Computed values

PET-OMat-S (machine-learned potential) gives tetragonal intermetallic Mn3Co3Sn2 (P4mm) (remark: not the ground state) a volume per atom of 14.0 Å3/atom.

DFT-PBE gives 4H-Ge (P63/mmc) ((0001) biaxial strain, ε = +0.75%) a volume per atom of 24.3 Å3/atom. In the lab, unstrained Ge (Fd-3m) shows a volume of 22.64 Å³/atom (298 K, diffraction).

DFT-PBE predicts that HfPtSi (F-43m) (+2% biaxial strain in the (110) plane) has a volume per atom of 19.3 Å3/atom. Experimentally, unstrained HfPtSi (Pnma) has a volume of 15.91 Å³/atom (diffraction).

MS2 gives tetragonal intermetallic Tc2Al (I4/mmm) a volume per atom of 13.8 Å3/atom.

DFT-PBEsol gives tetragonal Fe1 O12 Pb4 Ru1 Ta2 (I4/mmm) (under uniaxial strain of -3% in the [100] direction) a volume per atom of 12.6 Å3/atom.

PET-OMat-S (machine-learned potential) predicts that orthorhombic As1 Ga1 In2 Sb2 (Imm2) ((010) biaxial strain, ε = +2.4%) has a volume per atom of 33.0 Å3/atom.

DFT-PBE predicts that tetragonal intermetallic Ru2PtNi (P4mm) ((001) biaxial strain, ε = +1.2%) has a volume per atom of 13.7 Å3/atom.

PBE+D3(BJ) predicts that trigonal In4 S1 Se2 Te1 (P3m1) has a volume per atom of 29.8 Å3/atom.

DFT-PBE predicts that V2InC (P63/mmc) has a volume per atom of 13.5 Å3/atom.

MACE-MPA-0 (machine-learned potential) gives SrTiO3 (P4mm) (-0.8% biaxial strain in the (001) plane) a volume per atom of 12.3 Å3/atom. When unstrained SrTiO3 (Pm-3m) is measured, the volume is 11.91 Å³/atom (diffraction).

GFN1-xTB (tight binding) predicts that WZ InP has a volume per atom of 26.7 Å3/atom. When InP (F-43m) is measured, the volume is 25.27 Å³/atom (diffraction).

PET-OMAD-S (machine-learned potential) gives orthorhombic Pb1 Si1 Ta1 Zr1 (Pmmm) (at 12 gigapascals) a volume per atom of 17.9 Å3/atom.

DFT-PBEsol gives rhombohedral ordered In0.5Al0.5Sb (R3m) ((0001) biaxial strain, ε = +1.5%) a volume per atom of 32.6 Å3/atom.

SevenNet-l3i5 (machine-learned potential) predicts that trigonal ordered Cd0.5Hg0.5Te (P3m1) has a volume per atom of 36.8 Å3/atom.

DFT-PBEsol predicts that cubic perovskite SrCoO3 has a volume per atom of 10.8 Å3/atom. In experiments on it, the volume is 11.23 Å³/atom (diffraction).

PET-MAD-S 1.6+D3(BJ) (machine-learned potential) gives GeSi4C5 (I-4) (-3% uniaxial strain along [110]) a volume per atom of 10.4 Å3/atom.

DFT-PBE gives orthorhombic scandium molybdenum aluminum carbide Sc2Mo4Al3C3 (Cmcm) ((001) biaxial strain, ε = +1.6%) a volume per atom of 14.6 Å3/atom.

WC gives GaInPSb (Pmm2) (+2% biaxial strain in the (001) plane) a volume per atom of 27.9 Å3/atom.

PBE+D4 gives rhombohedral aluminum selenide Al2Se3 (R3) ((0001) biaxial strain, ε = +1.5%) a volume per atom of 24.9 Å3/atom. Measurements on unstrained Al2Se3 (Cc) find a volume of 24.63 Å³/atom (diffraction).

PET-OMat-S (machine-learned potential) gives cubic perovskite CsCdF3 (Pm-3m) (-1% biaxial strain in the (001) plane) a volume per atom of 18.7 Å3/atom.

PBE+D3(BJ) gives β-InSe (P63/mmc) a volume per atom of 29.2 Å3/atom.

DFT-PBEsol predicts that tetragonal Al1 La1 O6 Pb1 Ti1 (I-4m2) has a volume per atom of 11.4 Å3/atom.

MACE-MPA-0 (machine-learned potential) predicts that hematite (Fe2O3) ((0001) biaxial strain, ε = +4.5%) has a volume per atom of 11.3 Å3/atom. In the lab, unstrained Fe2O3 (R-3c) shows a volume of 10.06 Å³/atom (diffraction).

PBE+D3(BJ) predicts that wurtzite MgO (P63mc) (-0.8% uniaxial strain along [1-100]) has a volume per atom of 12.2 Å3/atom. Experimentally, unstrained MgO (Fm-3m) has a volume of 9.35 Å³/atom (300 K, diffraction).